First-principles data

GGA-PBE run on Rb2PtC2 (P-3m1), (11-20) surface, 8.2 Å film finished: valence band maximum below the vacuum level = 2.3 eV
PBE+U run on TiO2(010) slab (Pnma), 7.5 Å thick layer finished: valence band maximum below the vacuum level = 7.5 eV; vs measured: TiO2 (phase not stated): ionisation energy = 7.3 eV
PBE+D3(BJ) run on SnSe2, isolated sheet, biaxially strained in-plane by +0.5% finished: valence band maximum below the vacuum level = 6.1 eV
LAK run on Sb2SeTe2 (R3m), isolated sheet, 3 ML (remark: doubtful) finished: valence band maximum below the vacuum level = 3.9 eV
GGA-PBEsol run on BiSbTe3 (P2_1/m), isolated sheet, thickness 1 layer finished: valence band maximum below the vacuum level = 5.1 eV
GGA-PBE run on Mg3ZnO4(110) slab (P4/mmm), 10.7 Å thick layer finished: valence band maximum below the vacuum level = 4.9 eV
HSE06@PBE run on chalcopyrite MgSiN2(110) slab (I-42d), 4.9 Å thick layer finished: valence band maximum below the vacuum level = 5.9 eV
GGA-PBEsol run on HfTiO4(100) slab (I-4m2), 3.9 Å thick layer finished: valence band maximum below the vacuum level = 7.2 eV
GGA-PBE run on Si3H, isolated sheet, Cl substituted for the outermost H atoms finished: valence band maximum below the vacuum level = 5.8 eV
PBE+D3(BJ) run on Sb2Se3, sheet finished: valence band maximum below the vacuum level = 5.3 eV
DFT-LDA run on InGaAl2N4(11-20) slab (P3m1), 4.9 Å thick layer finished: valence band maximum below the vacuum level = 5.6 eV
r²SCAN run on In2PSb(11-20) slab (R3m), 4.4 Å thick layer finished: valence band maximum below the vacuum level = 5.3 eV
GGA-PBEsol run on RbNaClI(110) slab (P4mm), 12.9 Å thick layer finished: valence band maximum below the vacuum level = 5.8 eV
PBE+D3(BJ) run on BiInSe2Te (R3m), isolated sheet, 2 ML (remark: doubtful) finished: valence band maximum below the vacuum level = 5.4 eV
DFT-LDA run on Cd2ZnS2Se(100) slab (I-4m2), 4.1 Å thick layer finished: valence band maximum below the vacuum level = 5.8 eV
GGA-PBE run on CrOBr, isolated sheet finished: valence band maximum below the vacuum level = 5.3 eV
PBE+D3(BJ) run on HfZrSe4 (P2_1/m), isolated sheet, thickness 1 layer finished: valence band maximum below the vacuum level = 5.5 eV
GGA-PBE run on Mg3SSeTe (P3m1), (11-20) surface, 10.6 Å film finished: valence band maximum below the vacuum level = 5.6 eV
GGA-PBE run on chalcopyrite AgGaSe2(110) slab (I-42d), 8.4 Å thick layer finished: valence band maximum below the vacuum level = 5.6 eV
HSE06@PBE run on SrSiN2 (P21/c), (010) surface, 10.9 Å film finished: valence band maximum below the vacuum level = 4.5 eV
GGA-PBEsol run on Hf2Pt2Se3S5, isolated sheet finished: valence band maximum below the vacuum level = 5.7 eV
PBE0@PBE run on rutile-type MgF2(001) slab, 6.2 Å thick layer finished: valence band maximum below the vacuum level = 10.6 eV
GGA-PBEsol run on BiSbSe3(100) slab (Pnma), 5.8 Å thick layer finished: valence band maximum below the vacuum level = 5.3 eV
r²SCAN run on SnO2(110) slab (I-42d), 10.3 Å thick layer finished: valence band maximum below the vacuum level = 8.2 eV; vs measured: SnO2 (rutile, P42/mnm): ionisation energy = 8.5 eV
GGA-PBEsol run on MoSeTe, isolated sheet (remark: doubtful) finished: valence band maximum below the vacuum level = 5.5 eV
r²SCAN run on rock-salt AgCl (Fm-3m), (001) surface, 10.9 Å film finished: valence band maximum below the vacuum level = 5.6 eV; vs measured: AgCl (Fm-3m): ionisation energy = 6 eV (photoemission threshold)
GGA-PBEsol run on BaMoS4 (I41/a), (001) surface, 8.1 Å film finished: valence band maximum below the vacuum level = 5.7 eV
PW91 run on MgZr2O5(001) slab (Cmcm), 10.4 Å thick layer finished: valence band maximum below the vacuum level = 5.4 eV
PW91 run on BSb, sheet finished: valence band maximum below the vacuum level = 4.4 eV
GGA-PBEsol run on Na3As-type Na3Sb(0001) slab, 14.3 Å thick layer finished: valence band maximum below the vacuum level = 2.8 eV; vs measured: Na3Sb (P63/mmc): ionisation energy = 3.1 eV (film, photoelectric threshold energy, photoemission threshold)
r²SCAN run on quartz (SiO2) (P3_221), (0001) face, 10.9 Å thick layer finished: valence band maximum below the vacuum level = 8.7 eV; vs measured: SiO2 (amorphous): ionisation energy = 9.4 eV
HSE06@PBE run on KAuS(100) slab (Cmcm), 6.3 Å thick layer finished: valence band maximum below the vacuum level = 5.3 eV